{"compound": "HfZr2CN2", "space_group": "I4mm", "method": "PBEsol", "electronic DOS in a window of about ±0.2 eV centered on the Fermi energy [states/eV per atom]": 0.264}
{"compound": "ZnCa₂N₂", "space_group": "I4/mmm, tetragonal", "method": "r²SCAN", "ε_s": 14.1}
{"compound": "L21 AlRu₂Nb", "system": "P = 4.5 GPa", "method": "RPBE", "mean atomic volume [A^3/atom]": 14.7, "measured": "AlRu2Nb (Fm-3m) at ambient pressure: volume = 14.43 Å³/atom (diffraction)"}
{"compound": "Ta5WC6", "space_group": "C2/m", "method": "LDA", "theoretical bandgap [eV]": 0.00}
{"compound": "Sn₂CuAu", "space_group": "P-31m, trigonal", "system": "under uniaxial strain of -1.2% in the [1-100] direction", "method": "PBEsol", "average lateral strain [%]": 0.463}
{"compound": "InBNP", "space_group": "P3m1, trigonal", "system": "(0001) in-plane biaxial strain of -0.8%", "method": "PET-MAD-S 1.6+D3(BJ) (machine-learned potential)", "remark": "without LO-TO splitting", "highest optical phonon frequency at Γ [cm^-1]": 903}
{"compound": "CdNa₆Br₈", "space_group": "Fm-3m, cubic", "system": "lattice fixed to that of Na₆CdCl₈", "method": "PBEsol", "average nearest-neighbor distance [Å]": 2.780, "mean first-shell distance at the Br site [Å]": 2.794}
{"compound": "cubic strontium difluoride", "space_group": "Fm-3m, cubic", "system": "(110) in-plane biaxial strain of -1%", "method": "HSE06@PBE", "theoretical direct band gap [eV]": 9.218}
{"compound": "L12 Ni₃Ge", "system": "lattice fixed to that of Ni₃Si", "method": "PBEsol", "average v_F [10⁵ m/s]": 1.649, "largest on-site spin moment [μ_B]": 0.000}
{"compound": "cubic perovskite lead titanium oxide", "system": "starting symmetry: Pmmm", "method": "PBE", "formation energy per atom [eV per atom]": -2.25, "measured": "PbTiO3 (macedonite, P4mm): formation enthalpy = -1198.7 kJ/mol (298.15 K)"}
{"compound": "Zn6SeS2Te3", "space_group": "P31m", "method": "PBEsol", "minimum optical phonon frequency ω_min at the Γ point (imaginary modes negative) [cm^-1]": 47.04}
{"compound": "InBP₂", "space_group": "R3m, rhombohedral", "system": "P = 4.5 GPa", "method": "TPSS", "electronic density of states at the Fermi level N(E_F) [states/eV per atom]": 0.171, "average v_F [10⁵ m/s]": 4.679}
{"compound": "SnMn₃N", "space_group": "Pm-3m, cubic", "system": "lattice fixed to that of Mn₃GaN", "method": "revPBE", "electronic DOS in a window of about ±0.2 eV centered on the Fermi energy [states/eV per atom]": 0.762, "near-E_F spin polarization [%]": -39.27, "largest on-site spin moment [μ_B]": 0.712, "measured": "unstrained SnMn3N (T1 tetragonal (c/a > 1)): ordered moment = 3.5 μB (for Mn, Mn(III) site, approximate, preliminary data, neutron diffraction)"}
{"compound": "FeRuTi₂", "space_group": "P4/mmm, tetragonal", "method": "PBEsol", "average v_F [10⁵ m/s]": 3.635}
{"compound": "ordered Hf₀.₅Zr₀.₂₅Ti₀.₂₅S₂", "space_group": "P-42m, tetragonal", "method": "SevenNet-l3i5 (machine-learned potential)", "formation energy per atom [eV per atom]": -1.26}
{"compound": "cubic dimagnesium germanide", "system": "P = 1 GPa", "method": "r2SCAN+rVV10", "directionally averaged hole effective mass (harmonic mean) [m_e]": 0.207, "measured": "Mg2Ge (Fm-3m) at ambient pressure: hole mass = 0.31 m_e (quoted in a review)"}